DFT results

AlMn₆Ti₄Ge (I4mm, tetragonal)
functional: DFT (r2SCAN)
bulk elastic modulus: 79 GPa

Co₅Mn₂Ca (P4/nmm, tetragonal)
functional: DFT (r2SCAN)
computed band gap Eg: 0.0 eV

Ti₃Te₇ (P2₁/m, monoclinic)
functional: r²SCAN+rVV10
density ρ: 5.89 g/cm^3
formation energy with respect to competing phases: 15 meV atom⁻¹
cohesive energy (E_coh): 3.96 eV atom⁻¹
total density of states (TDOS) at EF: 0.36 per eV per atom

In₃As₅O₁₂ (I-43m, cubic)
functional: r²SCAN+rVV10
volume: 13 Å³ per atom

Pt₂TiSc (Cmcm, orthorhombic)
functional: PET-MAD, harmonic, on a structure that the potential relaxed and DFT didn't
MLIP-predicted lowest ω_opt(Γ) (< 0 if imaginary): 42 cm-1
maximum phonon frequency at Γ from a machine-learned interatomic potential (no NAC): 257 cm-1
lowest cell-doubling zone-boundary phonon frequency (MLIP, imaginary modes shown as negative): -64 cm-1
largest imaginary phonon frequency from a machine-learning potential (given as negative, 0 if none): -64 cm-1
highest phonon wavenumber calculated with a machine-learning force field: 293 cm-1

Cu3Mg4Fe3Sb2O15 (P-62m)
functional: r²SCAN+U
volume: 12 Å³ per atom

MgCaBaTe₃ (Cmcm, orthorhombic)
functional: DFT (r2SCAN)
E_f: -1.7 eV atom⁻¹

MgCuGe₃N₅ (P2₁, monoclinic)
functional: r²SCAN+rVV10
magnetization M: 0.0 μB/atom

MnLiPo₂ (Pnnm, orthorhombic)
functional: DFT (r2SCAN)
maximum on-site magnetic moment: 4.24 Bohr magnetons
magnetization: 0.44 T
magnitude of the spin polarization at the Fermi level: 88 %
ferromagnetic stabilization energy relative to the lowest competing magnetic order: 87 meV per magnetic atom

U2IrZn3 (P63/mmc)
functional: the RPA on the volume (on r²SCAN's orbitals)
V_RPA: 16.81 Å³ per atom

MnS (P6₃/mmc, hexagonal)
functional: r²SCAN+rVV10
maximum on-site magnetic moment: 4.21 Bohr magnetons
magnetization: 0.00 T
ferromagnetic stabilization energy relative to the lowest competing magnetic order: -236.1 meV per magnetic atom
experimental value: MnS (α, Fm-3m): ordered moment 5 μB (for Mn, low temperature, neutron diffraction)

xifengite (Fe₅Si₃)
functional: DFT (r2SCAN)
E_f: -0.2 eV atom⁻¹
experimental value: formation enthalpy -245 kJ/mol (298 K)

CaF2 (P-31m)
functional: r²SCAN+U
volume: 15 Å³ per atom
experimental value: CaF2 (Fm-3m): volume 13.59 Å³/atom (diffraction)

Ru₂CoS₆ (P-3, trigonal)
functional: r²SCAN+rVV10
remark: the magnetic order is undecided
maximum on-site magnetic moment: 1.07 Bohr magnetons
magnetization: 0.09 T
magnitude of the spin polarization at the Fermi level: 95 %
ferromagnetic stabilization energy relative to the lowest competing magnetic order: 0.0 meV per magnetic atom

GeBN₂Cl (P1, triclinic)
functional: r²SCAN+rVV10
computed Eg^dir: 3.11 eV

Ti₄RhN₃ (R-3m, rhombohedral)
functional: DFT (r2SCAN)
modulus of rigidity: 107.1 GPa
Young modulus: 282 GPa

Ga₂SiS₅ (P2₁, monoclinic)
functional: r²SCAN+rVV10
E_f: -0.8 eV atom⁻¹

Ti₃GaO₆ (Pm, monoclinic)
functional: r²SCAN+U
density ρ: 4.47 g/cm^3
formation energy with respect to competing phases: 41 meV atom⁻¹
total density of states (TDOS) at EF: 0.12 per eV per atom

SrGeO₂ (Cc, monoclinic)
functional: DFT (r2SCAN)
E_f: -2.2 eV atom⁻¹

AuSiNS (C2/c, monoclinic)
functional: r²SCAN+rVV10
computed Eg^dir: 2.00 eV

PdVAs (P-62m, hexagonal)
functional: DFT (r2SCAN)
density ρ: 8.26 g/cm^3
formation energy with respect to competing phases: 62 meV atom⁻¹
cohesive energy (E_coh): 4.33 eV atom⁻¹
total density of states (TDOS) at EF: 0.60 per eV per atom

PbPdNd₂ (Pnma, orthorhombic)
functional: DFT (r2SCAN)
E_f: -0.8 eV atom⁻¹

MnKF₆ (R-3, rhombohedral)
functional: DFT (r2SCAN)
remark: the magnetic order is undecided
magnetization M: 0.2 μB/atom

Al₂Mg₂O₅ (C2/m, monoclinic)
functional: DFT (r2SCAN)
formation energy with respect to competing phases: 36 meV atom⁻¹
cohesive energy (E_coh): 5.91 eV atom⁻¹

Mg₂O (P-3m1, trigonal)
functional: DFT (r2SCAN)
computed band gap Eg: 0.0 eV

SrCO₃ (P-62c, hexagonal)
functional: DFT (r2SCAN)
density ρ: 3.18 g/cm^3
formation energy with respect to competing phases: 100 meV atom⁻¹
cohesive energy (E_coh): 5.95 eV atom⁻¹
experimental value: SrCO3 (strontianite, Pnma): density 3.785 g/cm³ (299 K, X-ray cell volume)

CuGa2Si2N5 (P1)
functional: DFT (r2SCAN)
volume: 10 Å³ per atom

Ta12B2N5 (Cm)
functional: DFT (r2SCAN)
E_f: -0.9 eV atom⁻¹

BaScF (P4mm)
functional: DFT (r2SCAN)
density ρ: 3.68 g/cm^3
formation energy with respect to competing phases: 77 meV atom⁻¹
cohesive energy (E_coh): 4.33 eV atom⁻¹
total density of states (TDOS) at EF: 0.44 per eV per atom

Cr₄Sb₂P₃ (Pmn2₁, orthorhombic)
functional: r²SCAN+rVV10
magnetization M: 0.3 μB/atom

ordered spinel Mn₃NiLi₂O₈
functional: derived from a Pourbaix diagram (r²SCAN+U, with tabulated energies of ions and oxides)
highest energy above the Pourbaix hull per Mn atom at pH 14 for potentials from 0.6 to 1.5 V: 0.53 eV

AlGaInMnTi₄ (Pmmm, orthorhombic)
functional: DFT (r2SCAN)
density ρ: 5.66 g/cm^3
cohesive energy (E_coh): 4.17 eV atom⁻¹
total density of states (TDOS) at EF: 0.647 per eV per atom